double perovskite Ba<sub>2</sub>NaO<sub>6</sub>I, (110) slab, 11.7 Å thick film
functional: HSE06
mean distance to the nearest neighbour: 2.084 Å
distance between the film's outermost nuclei: 11.15 Å
shortest distance between two atoms: 1.828 Å

Zr6RuSe2 (P-62m)
functional: HSE06
elastic constant C33: 195.5 GPa
elastic constant C44: 83.91 GPa
highest zone-centre vibration of the computed cell: 238.6 cm⁻¹
Poisson's ratio (Hill average): 0.280
longitudinal speed of sound in a polycrystal: 5.388 km/s
transverse speed of sound in a polycrystal: 2.980 km/s

tetragonal PtMn<sub>2</sub>Ge (P4/mmm)
functional: optB88-vdW
density of states within about 0.4 eV of the Fermi level: 0.855 states/eV per atom
spin polarisation near the Fermi level: -32.35 %
largest spin moment on one atom: 3.018 μB

orthorhombic AlAu<sub>2</sub> (Cmc2<sub>1</sub>), (010) slab, 13.3 Å thick film
functional: r²SCAN
density of states within about 0.2 eV of the Fermi level: 0.255 states/eV per atom

tetragonal CoTa<sub>2</sub> (I4/mcm), Pb replacing Co, 1 of 8 replaced
functional: LDA
density of states within about 0.4 eV of the Fermi level: 0.966 states/eV per atom

orthorhombic MoWZr<sub>2</sub>S<sub>8</sub> (Pmm2), neutral S vacancy (next to 1 W and 2 Zr), 24-atom supercell
functional: HSE06+D3(BJ)
density of states within about 0.4 eV of the Fermi level: 0.266 states/eV per atom

Mn2Ge (P63/mmc), As substituting for Mn (11-fold site), 1 in 24
functional: r²SCAN
substitution energy: 1.9 eV

rhombohedral Si<sub>2</sub>S<sub>3</sub> (R-3)
functional: r2SCAN+rVV10
formation energy: -0.3 eV/atom

orthorhombic PtMoHf<sub>2</sub>Si<sub>2</sub> (Pmc2<sub>1</sub>), (110) slab, 10.1 Å thick film
functional: PBEsol
work function: 4.7 eV

cubic AuNi<sub>4</sub>Yb (F-43m)
functional: r²SCAN
remark: 4f moments left out
density of states within about 0.4 eV of the Fermi level: 1.117 states/eV per atom
spin polarisation near the Fermi level: -57.96 %
largest spin moment on one atom: 0.546 μB

tetragonal Zn<sub>3</sub>AgRh<sub>2</sub> (P4/mmm), neutral Rh vacancy, pure-element reservoirs, 24-atom supercell
functional: HSE06
remark: doubtful: it includes the strain energy of another functional's geometry
formation energy: 1.3 eV

Ba3ZrTi2O9 (P-3m1), neutral Ba vacancy (site 1 of 2), 30-atom cell, from the pure elements
functional: r²SCAN
formation energy: 9.7 eV

Nb2WCN2 (P-6m2), neutral C vacancy, 24-atom cell
functional: OFR2
density of states within about 0.4 eV of the Fermi level: 0.377 states/eV per atom

rhombohedral Zn<sub>2</sub>CdS<sub>2</sub>Se (R3m)
functional: r²SCAN
lattice constant a: 3.954 Å
lattice constant c: 29.76 Å

orthorhombic HgS (Pmn2<sub>1</sub>), (100) slab, 3.8 Å thick film
functional: HSE06
ionization potential: 5.8 eV
observed: HgS (phase not stated): ionisation energy = 5.9 eV (photoelectric threshold)

trigonal Zr<sub>6</sub>CN<sub>2</sub> (P-31m)
functional: SOGGA
density of states within about 0.2 eV of the Fermi level: 1.021 states/eV per atom

monoclinic NiCoRu<sub>2</sub>Ge<sub>4</sub> (Cm), (010) slab, 5.6 Å thick film
functional: PET-OMat-S (machine-learned potential)
surface energy: 1.4 J/m2

hexagonal HfBe<sub>2</sub> (P6/mmm), (11-20) slab, 5.6 Å thick film
functional: HSE06
remark: doubtful: it includes the strain energy of another functional's geometry
surface energy: 2.7 J/m2

SrSiO3 (Pna21)
functional: MACE-MPA-0 (machine-learned potential)
volume: 18 Å³/atom
observed: SrSiO3 (C2/c): volume = 14.87 Å³/atom (293 K, diffraction)

beta-V<sub>2</sub>Cu<sub>2</sub>O<sub>7</sub> (C2/c)
functional: OFR2
remark: not the ground state
magnetic moment: 0.2 μB/atom

monoclinic Sn<sub>2</sub>La<sub>4</sub>O (P2<sub>1</sub>/m), neutral O vacancy, pure-element reservoirs, 28-atom supercell
functional: BEEF-vdW
remark: doubtful: it includes the strain energy of another functional's geometry
formation energy: 5.8 eV

orthorhombic AuLaS<sub>2</sub> (Pmma), neutral antisite Au on the La sublattice, pure-element reservoirs, 32-atom supercell
functional: MACE-MPA-0 (machine-learned potential)
formation energy: 6.8 eV

monoclinic Zn<sub>5</sub>MgSTe<sub>3</sub>Se<sub>2</sub> (Pm)
functional: LDA
remark: doubtful: it includes the strain energy of another functional's geometry
energy of mixing from MgZn5SSe5 and MgZn5STe5 in the Pm structure: 18.96 meV/atom

Fe2AlB2 (P4/mbm)
functional: HSE06
theoretical band gap: 0.0 eV
observed: Fe2AlB2 (Cmmm): band gap = 0 eV (metallic, no gap)

orthorhombic VWO<sub>4</sub> (Pmn2<sub>1</sub>)
functional: r²SCAN
lattice constant a: 2.838 Å
lattice constant b: 9.476 Å
lattice constant c: 4.740 Å
density: 7.784 g/cm³
mean distance to the nearest neighbour: 1.914 Å
shortest distance between two atoms: 1.828 Å

hexagonal LaH<sub>3</sub>O<sub>3</sub> (P6<sub>3</sub>/m), (0001) slab, 9.5 Å thick film
functional: r²SCAN
theoretical smallest direct gap: 4.661 eV

AgTl2VCl6, (10-10) film, about 12 Å thick (on the ordered crystal's own axes)
functional: PBEsol
magnetic moment: 0.2 μB/atom

tetragonal AgPdRb<sub>2</sub>F<sub>6</sub> (I4/mmm), Ca replacing Rb, 1 of 6 replaced
functional: HSE06
remark: doubtful: a missing or small moment may come from starting with too little spin, or none
substitution energy: -2.2 eV

trigonal PtCo<sub>5</sub>Fe<sub>6</sub> (P-3m1)
functional: PBEsol+DMFT
largest lasting moment of a d shell in the paramagnet: 2.542 μB
largest instantaneous moment of a d shell: 2.761 μB

cubic RuO<sub>2</sub> (Pa-3), Lu replacing Ru, 1 of 8 replaced
functional: OFR2
density of states within about 0.4 eV of the Fermi level: 0.588 states/eV per atom

tetragonal Ag<sub>3</sub>Ni<sub>4</sub> (I4/mmm)
functional: PBEsol
magnetic moment: 0.3 μB/atom

NbMnRu2 (P4/mmm), Ti substituting for Mn, 1 in 8
functional: r²SCAN
remark: doubtful: it includes the strain energy of another functional's geometry
substitution energy: -1.2 eV